Computed values

When LaYTa2O8 (C2) (+2% biaxial strain in the (001) plane) is calculated with DFT-PBEsol, the volume is 13.1 Å³/atom. When monoclinic molybdenum(IV) bromide (C2/m, No. 12) is calculated with r2SCAN+rVV10, the volume is 27.2 Å³/atom. When tetragonal MgZn7Te8 (I-42m, No. 121) is calculated with PET-OMAD-S (machine-learned potential), the volume is 28.6 Å³/atom. When triclinic SrCaSnGeSe4 (P-1, No. 2) is calculated with r2SCAN+rVV10, the volume is 27.2 Å³/atom. We ran DFT-PBEsol on rhombohedral Sc4Co2NiZn (R-3m, No. 166) (uniaxially strained by +3% along [1-100]) and found that its volume is 15.7 Å³/atom. When tetragonal Ag2HgGeS4 (I-42m, No. 121) is calculated with vdW-DF, the volume is 25.3 Å³/atom. When orthorhombic BaCo2Si (Pmmn, No. 59) is calculated with MACE-MPA-0 (machine-learned potential), the volume is 20.5 Å³/atom. When monoclinic BaSrSn2Se4 (P2/m, No. 10) is calculated with DFT-r2SCAN, the volume is 30.9 Å³/atom. We ran r2SCAN+rVV10 on Ni2AuAgPb4 (P2/m) and found that its volume is 21.3 Å³/atom. When Ag3Mn3VS8 (R-3m) is calculated with DFT-r2SCAN, the volume is 18.2 Å³/atom. We ran HISS on TaW3Cu2 (Cmmm) (-3% uniaxial strain along [010]) and found that its volume is 14.8 Å³/atom. When rhombohedral Zr2Mn3Ga (R-3m, No. 166) (under 5 GPa pressure) is calculated with TM, the volume is 14.2 Å³/atom. We ran SCAN+rVV10 on orthorhombic IrTl2PO8 (Cmmm, No. 65) and found that its volume is 11.6 Å³/atom. We ran DFT-r2SCAN on monoclinic Be2ZnCd2SSe4 (Cm, No. 8) (P1 ordered phase, 50% dissimilar pairs) and found that its volume is 21.9 Å³/atom. We ran HISS on hexagonal ZrRhGa (P63/mmc, No. 194) and found that its volume is 16.6 Å³/atom. When tetragonal TaPd7 (I4/mmm, No. 139) is calculated with DFT-PBEsol, the volume is 14.8 Å³/atom. We ran PET-OMat-S (machine-learned potential) on monoclinic Cd7S2Se2Te3 (C2/m, No. 12) and found that its volume is 25.2 Å³/atom. We ran DFT-HSE06 on HfGeO4 (Cmmm) (-3.6% biaxial strain in the (100) plane) and found that its volume is 10.3 Å³/atom. Experimentally, unstrained HfGeO4 (I41/a) has a volume of 10.34 Å³/atom (diffraction). When tetragonal diplatinum silicide (I4/mmm, No. 139) (uniaxially strained by +2% along [110]) is calculated with DFT-HSE06, the volume is 15.5 Å³/atom. As measured, unstrained Pt2Si (I4/mmm) has a volume of 15.49 Å³/atom (diffraction). We ran PET-OMat-S (machine-learned potential) on orthorhombic NbPtCo2 (Amm2, No. 38) and found that its volume is 13.5 Å³/atom. We ran MACE-MPA-0 (machine-learned potential) on orthorhombic Zr8Au4Zn3Hg (Immm, No. 71) and found that its volume is 19.7 Å³/atom. When La2PdZnAs2O2 (P-4m2) is calculated with DFT-PBEsol, the volume is 18.1 Å³/atom. When orthorhombic LiC2N3 (Cmcm, No. 63) is calculated with DFT (LDA), the volume is 10.2 Å³/atom. We ran DFT-PBEsol on rhombohedral CdSn3Se2Te2 (R3m, No. 160) and found that its volume is 27.6 Å³/atom.